triclinic PbSnSe$_2$ (space group P1, No. 1), substitutional bismuth impurity at the lead site (site 1 of 3), 1 in 6 | DFT-PBEsol | lattice constant a 4.234 Å | b-axis lattice constant 7.363 Å | lattice constant c 11.32 Å | ⟨d$_{NN}$⟩ (dopant site, 6-fold coordination) 2.987 Å | change in cell volume per atom 0.449 %
orthorhombic ZrTaW$_2$Si$_8$ (space group C222, No. 21) | PET-MAD-S 1.6 (machine-learned potential) | G$_{VRH}$ 126.7 GPa | E$_{VRH}$ 303.2 GPa | maximum zone-centre vibrational frequency of the computational cell 431.2 cm^-1 | ZrWSi$_4$–TaWSi$_4$ mixing energy (F222 endmembers as reference) 1.560 meV atom⁻¹
monoclinic zinc sulfide (space group Cm, No. 8) | DFT-PBEsol | lattice constant a 6.564 Å | b-axis lattice constant 3.789 Å | lattice constant c 15.66 Å
monoclinic hafnium tetrachloride (space group P2/c, No. 13) | PBE+D3(BJ) | lattice constant a 6.307 Å | b-axis lattice constant 7.388 Å | lattice constant c 6.175 Å | theoretical density 3.899 g/cm³ | ⟨d$_{NN}$⟩ 2.376 Å | angle β between the conventional lattice vectors a and c 108.5 degrees [experiment: a = 6.327, b = 7.377, c = 6.2 Å (diffraction, on the paper's own axes), density 3.9 g/cm³]
monoclinic Ta$_2$CrWN$_4$ (space group Pm, No. 6) | MS2 | D(E) averaged from about 0.4 eV below to about 0.4 eV above E$_F$ 0.288 states/eV per atom | spin polarization near E$_F$ 62.93 % | largest atomic spin magnetic moment 1.831 μ_B
gamma-TiCu (space group P4/nmm, No. 129) | PET-MAD-S 1.6 (machine-learned potential) | V/N 14.1 A^3/atom [experiment: volume 14.22 Å³/atom (diffraction)]
ordered BiSbS$_{1.5}$Te$_{1.5}$, sheet | DFT-PBE | lattice constant a 4.173 Å | b-axis lattice constant 7.250 Å | geometric thickness (center to center of the outermost atoms) 7.407 Å
trigonal ordered Ga$_{0.5}$Al$_{1.5}$BN$_3$ (space group P31m, No. 157), substitutional mercury impurity at the boron site, 25% Hg | revPBE+D3(BJ) | cell spin magnetic moment 1 μ_B | largest atomic spin magnetic moment 0.262 μ_B
monoclinic WTi$_5$C$_6$ (space group C2/m, No. 12) | DFT (LDA) | D(E) averaged from about 0.4 eV below to about 0.4 eV above E$_F$ 0.277 states/eV per atom
tungstenite (tungsten disulfide) (space group P6$_3$/mmc, No. 194), sheet, 3 layers | r2SCAN+rVV10 | energy of cleavage 0.39 J/m2
tetragonal Pb$_3$Se$_2$Te (space group I4/mmm, No. 139), (110) slab, 12.5 Å film | PBE0@PBE | ionisation energy 4.94 eV
monoclinic Nb$_2$Se$_3$ (space group P2$_1$/m, No. 11) | DFT-PBE | formation energy from the elements -0.87 eV per atom
tetragonal Sc$_2$CN (space group P4/mmm, No. 123), (110) slab, 6.9 Å film | DFT-PBEsol (remark: doubtful: it includes the strain energy of another functional's geometry) | surface energy σ 1.40 J/m2
cubic ordered SrSe$_{0.25}$S$_{0.75}$ (space group Pm-3m, No. 221) | LAK | average electron effective mass 0.43 m0
tetragonal ordered Ta$_{0.5}$Nb$_{0.5}$C (space group P4/mmm, No. 123), (110) slab, 8.9 Å film | DFT-PBE | work function Φ 3.53 eV
RuIr, (0001) film, about 9 Å thick ({0001} on the underlying hexagonal axes), with Ag for the outermost Ir | DFT-PBEsol | ⟨d$_{NN}$⟩ 2.613 Å | geometric thickness (center to center of the outermost atoms) 6.769 Å | shortest interatomic distance between a substituted site and the remainder of the film 2.865 Å
rhombohedral ordered In$_{0.5}$Ga$_{0.5}$AlO$_3$ (space group R3, No. 146), neutral oxygen vacancy (3-fold site), 40-atom cell | DFT-PBE | calculated widest band gap in the vicinity of the Fermi level 2.455 eV | calculated gap between the highest occupied and lowest unoccupied levels 2.455 eV
trigonal Au$_2$Cu (space group P-3m1, No. 164), (0001) slab, 13.4 Å film | WC | D(E) averaged from about 0.2 eV below to about 0.2 eV above E$_F$ 0.302 states/eV per atom
cubic palladium diantimonide (space group Pa-3, No. 205), (001) slab, 12.9 Å film | DFT-PBEsol | ⟨d$_{NN}$⟩ 2.621 Å | slab thickness d between the centres of the outermost atoms 10.90 Å | shortest interatomic distance 2.598 Å
rhombohedral ordered Ga$_{0.25}$Al$_{0.75}$P$_{0.25}$As$_{0.75}$ (space group R3m, No. 160), substitutional indium impurity at the gallium site, 1 in 4 | DFT-PBEsol (remark: doubtful: it includes the strain energy of another functional's geometry) | ΔE$_{sub}$ 0.25 eV
orthorhombic Mo$_2$WO$_9$ (space group Cmmm, No. 65) | PBEsol+U (remark: doubtful: it includes the strain energy of another functional's geometry) | WO$_3$–MoO$_3$ mixing energy (P6/mmm endmembers as reference) 0.376 meV atom⁻¹
monoclinic potassium niobate (space group Pm, No. 6) | DFT-PBE | lattice constant a 3.992 Å | b-axis lattice constant 3.992 Å | lattice constant c 4.224 Å [experiment: KNbO3 (Pm): a = 4.05, b = 3.992, c = 4.021 Å (nanostructure, on the paper's own axes)]
rutile-type silica, neutral silicon vacancy, 24-atom cell | PBE+D3(BJ) (remark: doubtful: the moment doesn't fit the electron count, so bands are partly filled on this k-mesh) | cell spin magnetic moment 3.18 μ_B | largest atomic spin magnetic moment 0.338 μ_B
alpha-cristobalite germanium dioxide (space group P4$_1$2$_1$2, No. 92), (001) slab, 9.0 Å film | DFT-PBEsol | surface energy σ 1.55 J/m2
monoclinic ZrWGa$_6$ (space group C2/m, No. 12) | PW91 (remark: doubtful: it includes the strain energy of another functional's geometry) | formation energy from the elements -0.17 eV per atom
hP12-tungsten diboride (space group P6$_3$/mmc, No. 194), substitutional phosphorus impurity at the boron site (site 2 of 3), 1 in 32 | DFT-r2SCAN (remark: doubtful: it includes the strain energy of another functional's geometry) | ΔE$_{sub}$ 4.78 eV
orthorhombic ordered InBr$_{0.5}$I$_{0.5}$ (space group Amm2, No. 38), sheet, 2 layers | HSE06@PBE | calculated bandgap energy 1.94 eV
trigonal In$_2$AlP$_2$As (space group P3m1, No. 156), substitutional silicon impurity at the arsenic site, 1 in 4 | DFT-PBEsol | ΔE$_{sub}$ 1.31 eV
hexagonal BaLaAl$_2$Si$_2$ (space group P6/mmm, No. 191), neutral aluminum vacancy, 36-atom cell, from the pure elements | DFT-PBEsol | formation enthalpy 1.64 eV
trigonal ordered Ga$_{2.5}$Al$_{0.5}$N$_2$As (space group P3m1, No. 156), substitutional carbon impurity at the nitrogen site (site 2 of 4), 1 in 12 | DFT-r2SCAN | lattice constant a 3.416 Å | lattice constant c 17.36 Å | ⟨d$_{NN}$⟩ (dopant site, 4-fold coordination) 2.006 Å | change in cell volume per atom -0.355 %
CrSiTe3 (space group R-3), sheet, 2 layers | DFT-PBE | largest atomic spin magnetic moment 2.900 μ_B
tetragonal ordered Hf$_{0.5}$Zr$_{0.5}$SiO$_4$ (space group I-4m2, No. 119) | SCAN | calculated bandgap energy 5.35 eV